DFT results

At the HSE06 level, Li₂BaSiSSe₃ [Cm] shows a cell parameter a of 8.337 Å, a unit cell dimension b of 9.745 Å and a lattice constant c of 6.301 Å.
According to GGA-PBEsol, a (10-10)-cut slab of Hf₆ZnSn₂ (thickness: approx. 13 Å, indexing: ordered cell) has a cell parameter a of 3.700 Å, a unit cell dimension b of 7.629 Å, an average nearest-neighbor distance of 2.805 Å and an out-of-plane distance between the outermost atoms of 11.34 Å.
At the r²SCAN level, a Se dopant on a Cl site in MgInCl₃ [Pm-3m] (sublattice concentration 1/24) shows a cell parameter a of 4.990 Å.
According to r²SCAN, TaZn8 [I4/mmm] has a cell parameter a of 8.205 Å, a lattice constant c of 3.852 Å, a mass density of 9.014 g/cm³, an average nearest-neighbor distance of 2.654 Å and a closest atom–atom distance of 2.617 Å.
At the r²SCAN level, a La dopant on a Ba site in BaI₂O₆ [C2/c] (sublattice concentration 1/4) shows a cell parameter a of 12.27 Å, a unit cell dimension b of 8.169 Å, a lattice constant c of 8.171 Å, an average nearest-neighbor distance at the 10-coordinate dopant site of 2.717 Å and a relative change in volume per atom of -2.622 %.
According to r²SCAN, a Sb dopant on a Co site in Ba₂CoWO₆ [Fm-3m] (sublattice concentration 1/4) has a cell parameter a of 8.209 Å, an average nearest-neighbor distance at the 6-coordinate dopant site of 2.166 Å and a relative change in volume per atom of 4.493 %.
According to r²SCAN, a S dopant on a P site (next to 1 Al, 2 Ga and 1 In) in ordered In₀.₁₂₅Ga₀.₅Al₀.₃₇₅P [P-42m] (sublattice concentration 1/16) has a cell parameter a of 5.545 Å, a lattice constant c of 10.95 Å, an average nearest-neighbor distance at the 4-coordinate dopant site of 2.478 Å and a relative change in volume per atom of 0.117 %.
According to r²SCAN, BeCdSSe [P3m1] has a cell parameter a of 3.830 Å and a lattice constant c of 6.620 Å.
At the HSE06 level, a Bi dopant on a Ca site in CaAl₂O₄ [P2₁/m] (sublattice concentration 1/4) shows a cell parameter a of 5.595 Å, a unit cell dimension b of 3.771 Å, a lattice constant c of 7.208 Å, an average nearest-neighbor distance at the 7-coordinate dopant site of 2.594 Å and a relative change in volume per atom of 3.334 %.
At the r²SCAN level, Si₅C [Cmc2₁] shows a cell parameter a of 3.563 Å, a unit cell dimension b of 9.810 Å and a lattice constant c of 12.23 Å.
According to r²SCAN, WCr [Pm-3m] has a cell parameter a of 3.011 Å, a mass density of 14.35 g/cm³, an average nearest-neighbor distance of 2.607 Å and a closest atom–atom distance of 2.607 Å.
At the r²SCAN level, YRh₄NiGa₂ [P4/mmm] shows a cell parameter a of 4.316 Å and a lattice constant c of 6.298 Å.
At the r²SCAN level, an As dopant on a Ge site (site 4 of 4) in Si₅CGe₄ [P1] (sublattice concentration 1/12) shows a cell parameter a of 3.788 Å, a unit cell dimension b of 5.269 Å, a lattice constant c of 9.993 Å, an average distance from the impurity site to its closest neighbour of 2.018 Å and a relative change in volume per atom of 0.094 %.
According to GGA-PBEsol, a Pb dopant on an Au site (site 4 of 4) in Ba₂Au₅As₃ [C222] (sublattice concentration 1/15) has a cell parameter a of 6.966 Å, a unit cell dimension b of 6.949 Å, a lattice constant c of 9.772 Å, an average nearest-neighbor distance at the 5-coordinate dopant site of 2.908 Å and a relative change in volume per atom of 1.717 %.
According to r²SCAN, a Ba dopant on a La site (site 4 of 4) in La₄Au₃Ag [Pm] (sublattice concentration 1/16) has a cell parameter a of 5.962 Å, a unit cell dimension b of 4.912 Å, a lattice constant c of 7.688 Å, an average nearest-neighbor distance at the 7-coordinate dopant site of 3.327 Å and a relative change in volume per atom of 1.033 %.
Experiment gives NpAsS (P4/nmm) a = 3.883, c = 8.344 Å (ZrSiS type). At the GGA-PBEsol level, NpAsS [P4/nmm] shows a cell parameter a of 3.802 Å, a lattice constant c of 7.958 Å, a mass density of 9.934 g/cm³, an average nearest-neighbor distance of 2.723 Å and a closest atom–atom distance of 2.688 Å.
At the r²SCAN level, a B dopant on a Si site (next to 3 Ge and 1 Sn) in ordered Si₀.₅Ge₀.₂₅Sn₀.₂₅ [R-3m] (sublattice concentration 1/16) shows a cell parameter a of 4.043 Å, a lattice constant c of 40.08 Å, an average nearest-neighbor distance at the 4-coordinate dopant site of 2.253 Å and a relative change in volume per atom of -2.632 %.
According to r²SCAN, a P dopant on an As site in RbK₂Cu₃As₂ [R-3m] (sublattice concentration 1/8) has a cell parameter a of 5.779 Å, a lattice constant c of 20.64 Å, an average nearest-neighbor distance at the 3-coordinate dopant site of 2.233 Å and a relative change in volume per atom of -0.662 %.
At the r²SCAN level, Ge [P4₂/mnm] shows a cell parameter a of 5.577 Å and a lattice constant c of 10.02 Å.
According to r²SCAN, ZrWC₂ [P3] has a cell parameter a of 5.382 Å and a lattice constant c of 5.999 Å.
At the r²SCAN level, Ta3Ru [Fm-3m] shows a cell parameter a of 6.430 Å.
When TiPd3 (Pm-3m) is measured, a = 3.82 Å (diffraction). According to r²SCAN, L12 TiPd3 [Pm-3m] has a cell parameter a of 3.898 Å.
At the r²SCAN level, an Ag dopant on an Ir site (6-fold site) in Mn₄Ir₇Ge₆ [Im-3m] (sublattice concentration 1/14) (remark: not the ground state) shows a cell parameter a of 8.076 Å, an average nearest-neighbor distance at the 6-coordinate dopant site of 2.556 Å and a relative change in volume per atom of 1.463 %.
At the HSE06+D3 level, a Br dopant on an I site in IrTe₆I₃ [R-3c] (sublattice concentration 1/12) shows a cell parameter a of 15.52 Å, a lattice constant c of 9.902 Å, an average nearest-neighbor distance at the 2-coordinate dopant site of 2.904 Å and a relative change in volume per atom of -0.932 %.